Simulation summary

Experiment gives EuZn2Ge2 (I4/mmm) a saturation moment per atom of 1.32 μB (powder, in a saturating field, 2 K, magnetization at 5.5 T). Within PBE+U, EuZn$_2$Ge$_2$ [P4/nmm] is found to have a net magnetization of 0.00 Bohr magnetons per atom.
Experiment gives FeBr2 (P-3m1) a saturation moment per atom of 1.416 μB (in a saturating field, 4.2 K, magnetization above the metamagnetic transition at 3.15 T). Within DFT-LDA, CdI2-type iron(II) bromide is found to have a net magnetization of 0.00 Bohr magnetons per atom.